| Compound | Space group | Case | Theory | Result | experiment |
|---|---|---|---|---|---|
| trigonal scandium indium telluride ScInTe3 | P3m1 | - | DFT-HSE06 | magnitude of ΔEg at +1% in-plane strain (HSE06) 110.3 meV | - |
| Er3Co2Ga4 | P-6 | (10-10) surface | DFT-r2SCAN | surface energy per unit area 1.4 J m-2 | - |
| rhombohedral NaSbTe2 | R-3m | - | DFT-r2SCAN | bulk elastic modulus 31 GPa | - |
| VMn3P4 | Pm | - | DFT-r2SCAN | net spin moment 0.0 μB/atom | - |
| tetragonal strontium manganese arsenide SrMn2As2 | I4/mmm | - | r²SCANh | calculated lowest direct bandgap 1.53 eV; theoretical density 5.15 g/cc; formation energy with respect to competing phases 36 meV atom⁻¹ | - |
| half-Heusler YNiBi | F-43m | - | r²SCAN+rVV10 | heat of formation -0.8 eV per atom | - |
| Ruddlesden–Popper SRO327 | I4/mmm | j: 0.53, double counting: following, bands: r2scan, kelvin: 600 | r²SCAN+DMFT at 600 K with J = 0.53 eV, paramagnetic | Eg (DMFT, paramagnetic) 0.0 eV; largest long-lived local moment along one axis in paramagnetic DMFT 1.02 Bohr magnetons; largest equal-time local moment along one axis in DMFT 1.74 Bohr magnetons | - |
| orthorhombic Cu4Te3S | Pmn2_1 | - | r²SCAN+rVV10 | bulk elastic modulus 68 GPa | - |
| cyclodecasulfur (S) | C2/c | - | r²SCAN+rVV10 | bulk elastic modulus 12 GPa | S (orthorhombic, Fddd): bulk modulus = 7.7 GPa |
| monoclinic thorium palladium silicide Th3Pd2Si4 | C2/m | - | DFT-r2SCAN | heat of formation -1.0 eV per atom | - |
| TiNb2C3 | C2/m | (10-1) surface | DFT-r2SCAN | surface energy per unit area 1.6 J m-2 | - |
| wolframite nickel tungsten oxide | - | - | G0W0 from HSE06 | spin-conserving Eg^dir (G0W0/HSE06) 4.68 eV; CBM exchange splitting (G0W0, HSE06 starting point) 0.00 eV; bandgap from single-shot GW on top of HSE06 4.60 eV; VBM exchange splitting ΔEex (G₀W₀/HSE06) 0.00 eV | band gap = 3.0 eV (monoclinic wolframite, powder, 300 K, optical absorption) |
| orthorhombic hafnium titanium nitride Hf3TiN4 | Cmmm | (100) face | DFT-r2SCAN | surface energy per unit area 1.6 J m-2 | - |
| Ti3GaC2 | P63/mmc | double counting: fixed, bands: r2scan, kelvin: 600 | r²SCAN+DMFT at 600 K with a fixed double counting, paramagnetic | Eg (DMFT, paramagnetic) 0.0 eV; mass enhancement m*/m from DFT+DMFT 1.10; electronic specific heat coefficient γ per formula unit from dynamical mean-field theory 4.4 mJ/(mol K²); largest long-lived local moment along one axis in paramagnetic DMFT 0.03 Bohr magnetons; largest equal-time local moment along one axis in DMFT 1.51 Bohr magnetons | - |
| Lu3HgN | Pm-3m | - | DFT-r2SCAN | heat of formation -1.1 eV per atom | - |
| hexagonal intermetallic Pr5Sn3 | P6_3/mcm | (10-10) face | DFT-r2SCAN | surface energy per unit area 0.9 J m-2 | - |
| hexagonal intermetallic Nb2MnFe3 | P6_3/mmc | - | DFT-r2SCAN | bulk elastic modulus 164 GPa | - |
| V2IrC | P63/mmc | - | DFT-r2SCAN | shear modulus 160 GPa; modulus of elasticity in tension 405 GPa | - |
| SrInAl | Pnma | - | DFT-r2SCAN | heat of formation -0.4 eV per atom | - |
| tetragonal intermetallic Fe3Co4Al | P4/mmm | - | DFT-r2SCAN | maximum magnetic moment on an individual atom 3.07 Bohr magnetons; volume magnetization μ0M 1.90 T; spin polarization ratio at the Fermi energy (absolute value) 74 %; energy of the lowest non-ferromagnetic order relative to the ferromagnetic state 250 meV per magnetic atom | - |
| SrNiPdBi2 | P21/m | - | DFT-r2SCAN | heat of formation -0.5 eV per atom | - |
| CrTaO4 | I41md | - | DFT-r2SCAN | heat of formation -2.8 eV per atom | - |
| tetragonal LaBi2O4Cl | P4/mmm | - | DFT-r2SCAN | heat of formation -2.2 eV per atom | - |
| monoclinic Sr2P2S6 | P2_1/c | - | r²SCAN+rVV10 | heat of formation -1.3 eV per atom | - |
| Sr2(O2)F2 | C2/m | - | HSE06+D3 | calculated Eg 5.2 eV | - |
| Ruddlesden-Popper Ca3Ti2O7 | - | - | r²SCANh | heat of formation -3.4 eV per atom | formation enthalpy = -4004 kJ/mol (298 K) |
| orthorhombic intermetallic SrPdIn3 | Pnma | (212) face | DFT-r2SCAN | surface energy per unit area 0.7 J m-2 | - |
| monoclinic hafnium zirconium selenide HfZr3Se6 | C2/m | (10-1) face | DFT-r2SCAN | workfunction 4.0 eV | - |
| cubic intermetallic Y4RuGa12 | Im-3m | - | DFT-r2SCAN | theoretical density 6.82 g/cc; formation energy with respect to competing phases 30 meV atom⁻¹; atomisation energy per atom 3.96 eV per atom; density of states at the Fermi level 0.43 per eV per atom | - |
| monoclinic bismuth oxide Bi3O5 | C2/m | - | r²SCAN+rVV10 | V/N 16 Å³/atom | - |
| monoclinic SiP2O7 (silicon diphosphate) | P2_1/c | - | r²SCAN+rVV10 | net spin moment 0.0 μB/atom | - |
| La3YO6 | R-3 | - | derived from the RPA on formation and cohesion (on r²SCAN's orbitals) | formation energy per oxygen atom in the random phase approximation -6.12 eV | - |